Calculated properties

SOGGA predicts that rhodium substituting for platinum (Rh_Pt) (next to 4 Cu and 8 Pt) in Pt₆CuSb (P4/mmm, #123) (1 in 24) (remark: doubtful: it includes the strain energy of another functional's geometry) has a substitution energy E_sub of 0.28 eV.

AM05 gives molybdenum substituting for bismuth (Mo_Bi) (site 2 of 2) in BiTaO₄ (P1̄, #2) (1 in 4) (remark: doubtful: it includes the strain energy of another functional's geometry) a substitution energy E_sub of 1.38 eV.

PBEsol predicts that a (001) film of Ta10Nb (about 7 Å thick ({510} on the underlying cubic axes)) has a density of states N(E) averaged over approximately E_F ± 0.2 eV of 1.005 states/eV per atom.

HSE06 predicts that a neutral missing mercury atom (v_Hg) (site 1 of 4) in BeHg₂Te₃ (P3m1, #156) (36-atom cell) (remark: doubtful) has a theoretical width of the largest electronic gap close to E_F of 0.554 eV and a net magnetic moment of the simulation cell (spin only) of 0.000 μ_B.

rVV10 predicts that TaSe₂ (R3̄m, #166) has an elastic stiffness constant C33 of 54.15 GPa, an elastic stiffness constant C44 of 6.39 GPa and a Hill-averaged Poisson ratio of 0.285.

In experiments on bulk AgAlSe2 (I-42d), the band gap is 2.55 eV. HSE06 predicts that the AgAlSe₂(101) surface (P4₂/m, #84) (17.2 Å film) has a theoretical band gap E_g of 3.46 eV.

r2SCAN predicts that the (010) surface of BaSrCrO4 (P21/m) (11.5 Å film) has a CBM depth below vacuum of 2.28 eV.

r2SCAN predicts that silicon substituting for indium (Si_In) in AuCu3-type UIn₃ (1 in 24) (remark: doubtful: it includes the strain energy of another functional's geometry) has a substitution energy E_sub of 0.57 eV.